Calculated properties

Measurements on Be2MgN2 (P-3m1) find a volume of 7.70 Å³/atom (diffraction). According to hybrid DFT (HSE06), Be<sub>2</sub>MgN<sub>2</sub> (P-3m1) has a V/N of 7.5 Å^3/atom.
According to r2SCAN+rVV10, IrOF4 (C2221) has a volumetric mass density of 6.22 g/cc and a cohesive energy per atom of 3.75 eV/atom.
According to DFT (r2SCAN), Mn<sub>2</sub>RbN<sub>2</sub> (I4/mmm) has an E<sub>f</sub> of -0.44 eV/atom.
According to DFT (r2SCAN), GaIrMg (I4mm) has a calculated bandgap energy of 0.00 eV.
At the r2SCAN+rVV10 level, KCrO<sub>6</sub>As (P-1) shows a total magnetic moment per atom of 0.00 μB/atom.
At the DFT (r2SCAN) level, Sn<sub>3</sub>Ru<sub>5</sub>Mg<sub>2</sub> (P4/mmm) shows a V/N of 15.9 Å^3/atom.
According to r2SCAN+rVV10, CoLi<sub>4</sub>O<sub>2</sub>F<sub>3</sub> (R-3m) (no spin) has an E<sub>f</sub> of -2.63 eV/atom.
At the DFT-PBEsol level, Ni<sub>2</sub>CoLi<sub>5</sub>Si<sub>4</sub> (P-3m1) shows a total magnetic moment per atom of 0.00 μB/atom.
According to DFT-PBE, V<sub>2</sub>CrO<sub>6</sub> (P4<sub>2</sub>/mnm) has a maximum on-site magnetic moment of 2.08 μB, a μ_0M_s of 0.52 T, a magnitude of the spin polarization at the Fermi level of 100 % and an energy change from FM to the most stable non-FM ordering of 16 meV per magnetic atom.
At the DFT (r2SCAN) level, Bi<sub>3</sub>Cu<sub>2</sub>Cs<sub>7</sub> (R-3m) shows a calculated bandgap energy of 0.83 eV.
According to a study of an altermagnet's splitting in HSE06 (with r2SCAN's k-mesh correction), Ni<sub>3</sub>Mg<sub>4</sub>O<sub>8</sub> (I4/mmm) (remark: from a coarse k-mesh) has a mean AM spin splitting at the HSE06 level of 0.069 eV.
As measured, ZrBaS3 (Pnma) has a band gap of 1.94 eV (powder). At the hybrid DFT (HSE06) level, ZrBaS<sub>3</sub> (Cmc2<sub>1</sub>) shows a calculated bandgap energy of 0.76 eV.
According to DFT (r2SCAN), ZrMnFeIr5 (I4mm) has a V/N of 14.5 Å^3/atom.
At the DFT (r2SCAN) level, VLi<sub>2</sub>As<sub>2</sub> (P-3m1) shows a volumetric mass density of 4.31 g/cc, an energy above the lowest-energy combination of other phases of 155 meV atom⁻¹, a cohesive energy per atom of 3.28 eV/atom and a DOS at the Fermi level of 0.53 per eV per atom.
According to r2SCAN+U, TaTiO<sub>4</sub> (Cmmm) has a volumetric mass density of 7.07 g/cc.
At the DFT (r2SCAN) level, CrNaKO<sub>4</sub> (P-3) shows a volumetric mass density of 2.54 g/cc, an energy above the lowest-energy combination of other phases of 39 meV atom⁻¹ and a cohesive energy per atom of 4.47 eV/atom.